Calculated properties

ilmenite-type MgGeO3 | rigid-ion Morse (force field) | atomic volume 9.9 Å^3/atom [experiment: volume = 9.67 Å³/atom (diffraction)]